Computed values

Ca2PbO4 (Pbam)
functional: PBE0@PBE
calculated band gap: 3.44 eV
experiment: band gap = 2.94 eV (orthorhombic, powder)

Ag2TaNbO6 (R3)
functional: PBE0@PBE
calculated band gap: 4.71 eV